Computed values

Q: What does PBEsol give for W4Mo2C3 in Cm?
A: The cell volume per atom is 12 Å³/atom.

Task: estimate the PBEsol result for a film with its surfaces parallel to the (10-10) planes of Zr6CuAs2 (about 13 Å thick (on the ordered crystal's own axes)).
Answer: WF 3.7 eV

Task: estimate the PBEsol result for the HfZrTa2Si2 (100) surface in I4mm (5.7 Å film).
Answer: WF 4.1 eV

Task: estimate the SevenNet-0 (machine-learned potential) result for TaTiCoRu5 in Pm.
Answer: G_Hill 36.78 GPa, aggregate Young's modulus Y (VRH) 104.8 GPa, maximum phonon frequency at Γ (simulation cell) 212.9 cm^-1, mixing enthalpy with respect to Pmm2 TaTiCo6 and Pmm2 TaTiRu6 6.596 meV per atom, Poisson's ratio (Hill) 0.424 and vL (polycrystal) 4.931 km/s

Task: estimate the r²SCAN+SOC result for A15 Ti3Au.
Answer: N(E) within ~0.4 eV of EF 1.002 states/eV per atom

Task: estimate the HSE06 result for the (110) surface of Y4AgZn in P4/mmm (5.0 Å film) (remark: doubtful: it includes the strain energy of another functional's geometry).
Answer: surface energy γ 0.9 J m-2

Q: What does HSE06 give for the Mg8Bi (100) surface in I4/mmm (14.6 Å film)?
A: The calculated band gap Eg is 0.0 eV.

Task: estimate the r²SCAN+rVV10 result for Tl2HfSe3 in P21/m.
Answer: cell volume per atom 28 Å³/atom
Experimentally, it has a volume of 27.78 Å³/atom (296 K, diffraction).

Task: estimate the r²SCAN+SOC result for Nb2VW in P4/mmm (remark: not the ground state; doubtful).
Answer: N(E) within ~0.4 eV of EF 1.213 states/eV per atom

Q: What does r²SCAN+D3(BJ) give for Cu2SnGeO6 in Pmm2?
A: The cell volume per atom is 12 Å³/atom.

Task: estimate the PBEsol result for a Sb substitutional on Hf in tetragonal SrHfO3 in I4/mcm (1 in 6).
Answer: substitutional energy 7.4 eV

Task: estimate the HISS result for a 2D slab of ScTeI in Pmmn (1 layer).
Answer: ionization potential (IP) 5.9 eV

Task: estimate the HSE12s result for the CoPt (001) surface in P4/nmm (14.4 Å film).
Answer: WF 5.3 eV

Q: What does r2SCAN give for In4GaTe3Se2 in R3m (remark: doubtful: it includes the strain energy of another functional's geometry)?
A: The E_form is -0.4 eV per atom.

Q: What does HISS give for the MgB (11-20) surface in R-3m (9.4 Å film)?
A: The WF is 4.0 eV.

Task: estimate the MACE-MPA-0 (machine-learned potential) result for a P substitutional on Si (site 4 of 4) in TiSi4C5 in Cm (1 in 12).
Answer: substitutional energy 0.5 eV

Q: What does MACE-MPA-0 (machine-learned potential) give for a vanadium substitutional on Hf (site 1 of 4) in TiHf4NbC6 in P3m1 (1 in 16)?
A: The substitutional energy is 1.8 eV.

Q: What does r2SCAN give for a neutral Sb monovacancy (site 1 of 6) in InGa7As2Sb6 in P1 (32-atom cell)?
A: The mean outward displacement of first-shell atoms from the defect site is -0.319 Å and the maximum host-atom displacement is 1.034 Å.

Q: What does PBEsol give for the TaCo8 (110) surface in I4/mmm (10.6 Å film)?
A: The WF is 4.7 eV.

Task: estimate the MACE-MPA-0 (machine-learned potential) result for Cu2ZnO3 in Pmmn.
Answer: cell volume per atom 11 Å³/atom

Task: estimate the r2SCAN result for the Y3PdZn3Si2 (10-10) surface in P-62m (17.6 Å film).
Answer: WF 3.0 eV

Q: What does HSE06 give for the Cd3HgS4 (110) surface in Pmn21 (10.8 Å film)?
A: The EA is 4.2 eV.

Task: estimate the HSE06 result for the IrCo3Ni2 (11-20) surface in P3m1 (6.4 Å film).
Answer: WF 4.3 eV

Q: What does r2SCAN give for the TaCrGe (10-10) surface in P-62m (17.4 Å film)?
A: The magnetic moment is 0.7 Bohr magnetons per atom.